DFT results

Calculations on CuAu-ordered GaAlAs₂ (-1.2% uniaxial deformation along [001]) with PBE+D3(BJ) yield a cell volume per atom of 22.9 A^3/atom.

Calculations on calcium zinc antimonide (CaZn₂Sb₂) (space group P3̄m1, #164) (pressure: 3 GPa) with GGA-PBEsol yield a cell volume per atom of 23.5 A^3/atom. In the lab, CaZn2Sb2 (P-3m1) at ambient pressure shows a volume of 25.50 Å³/atom (diffraction).

Calculations on zinc silicon nitride (ZnSiN₂) (space group P3m1, #156) with PET-OMAD-S (machine-learned potential) yield a cell volume per atom of 10.5 A^3/atom.

With GGA-PBE, we obtain for barium copper sulfide (BaCu₂S₂) (space group I4/mmm, #139) ((001)-plane biaxial strain: -3%) a cell volume per atom of 18.7 A^3/atom. When unstrained BaCu2S2 (Pnma) is measured, the volume is 19.51 Å³/atom (diffraction).

Calculations on iron monoantimonide (FeSb) (space group P6₃/mmc, #194) with LAK (remark: not the ground state; doubtful) yield a cell volume per atom of 20.5 A^3/atom.

With GGA-PBEsol, we obtain for half-Heusler YNiSb a cell volume per atom of 20.6 A^3/atom. Experimentally, YNiSb (F-43m) has a volume of 20.96 Å³/atom (diffraction).

With rSCAN, we obtain for antifluorite beryllium carbide (+0.8% uniaxial deformation along [111]) a cell volume per atom of 6.7 A^3/atom. Measurements on unstrained Be2C (Fm-3m) find a volume of 6.77 Å³/atom (diffraction).

Calculations on half-Heusler MgNiBi with r²SCAN yield a cell volume per atom of 19.9 A^3/atom.

Calculations on beta-cristobalite silica (space group I4̄2d, #122) (-2% uniaxial deformation along [001]) with GGA-PBEsol yield a cell volume per atom of 15.2 A^3/atom. Experiment gives unstrained SiO2 (P3121) a volume of 12.56 Å³/atom (diffraction).

With r²SCAN, we obtain for intermetallic SrIr₂ (space group Fd3̄m, #227) a cell volume per atom of 19.0 A^3/atom.

With GGA-PBEsol, we obtain for zinc-blende gallium arsenide ((111)-plane biaxial strain: -4.5%) a cell volume per atom of 21.2 A^3/atom. As measured, unstrained GaAs (F-43m) has a volume of 22.59 Å³/atom (diffraction).

With r²SCAN, we obtain for InBN2 (space group P-4m2) (-1% biaxial strain in the (001) plane) a cell volume per atom of 9.9 A^3/atom.

Calculations on O3-NaRhO2 (space group R-3m) (-1.5% biaxial strain in the (0001) plane) with GGA-PBEsol yield a cell volume per atom of 10.5 A^3/atom. In experiments on unstrained NaRhO2 (R-3m), the volume is 10.75 Å³/atom (diffraction).

Calculations on δ-Al₃Ni₂ (space group P3̄m1, #164) (pressure: 4 GPa) with r²SCAN yield a cell volume per atom of 13.2 A^3/atom.

Calculations on Al₂BSb₃ (space group P3m1, #156) with GGA-PBEsol yield a cell volume per atom of 25.5 A^3/atom.

Calculations on rock-salt calcium telluride ((111)-plane biaxial strain: -1%) with PET-OMAD-S (machine-learned potential) yield a cell volume per atom of 30.8 A^3/atom. Measurements on unstrained CaTe (Fm-3m) find a volume of 31.93 Å³/atom (diffraction).

With PW91, we obtain for zinc-blende aluminum arsenide a cell volume per atom of 23.5 A^3/atom. Measurements on it find a volume of 22.67 Å³/atom (diffraction).

With PET-MAD-S 1.6 (machine-learned potential), we obtain for B11 ZrAg a cell volume per atom of 20.1 A^3/atom. Measurements on ZrAg (P4/nmm) find a volume of 19.85 Å³/atom (diffraction).

With r²SCAN, we obtain for gold(I) sulfide (Au₂S) (space group Pn3̄m, #224) (pressure: 2 GPa) a cell volume per atom of 23.9 A^3/atom. When Au2S (Pn-3m) at ambient pressure is measured, the volume is 21.09 Å³/atom (diffraction).

With GGA-PBE, we obtain for intermetallic Al₃In (space group Pm3̄m, #221) a cell volume per atom of 19.3 A^3/atom.

Calculations on GaAlSb2 (space group P3m1) with PBEsol+D3(BJ) yield a cell volume per atom of 27.9 A^3/atom.

With PET-OMAD-S (machine-learned potential), we obtain for intermetallic RuPd₃ (space group Pm3̄m, #221) a cell volume per atom of 14.2 A^3/atom.

With GGA-PBE, we obtain for hcp lanthanum a cell volume per atom of 37.7 A^3/atom. Experiment gives La (Fm-3m) a volume of 37.30 Å³/atom (diffraction).

Calculations on D022 titanium trialuminide (space group I4/mmm, #139) (pressure: 3 GPa) with GGA-PBE yield a cell volume per atom of 15.5 A^3/atom.